{"formula": "TaSbSe5", "sg": "Pm", "xc": "DFT (PBEsol)", "remark": "doubtful: it relaxed to a cell whose proportions differ from the given one's by over 8%", "atomic volume [Å3/atom]": 33.0}
{"formula": "scandium aluminate", "sg": "R3c", "case": "+1.2% uniaxial strain along [11-20]", "xc": "MACE-MPA-0 (machine-learned potential)", "atomic volume [Å3/atom]": 10.1, "experiment": "unstrained ScAlO3 (Pnma): volume = 9.30 Å³/atom (293 K, diffraction)"}
{"formula": "AgCuAl3", "sg": "P2/m", "case": "+0.5% uniaxial strain along [100]", "xc": "PET-OMat-S (machine-learned potential)", "atomic volume [Å3/atom]": 16.6}
{"formula": "LiMgAuSn", "sg": "F-43m", "xc": "PW91", "atomic volume [Å3/atom]": 18.9, "experiment": "volume = 16.89 Å³/atom (diffraction)"}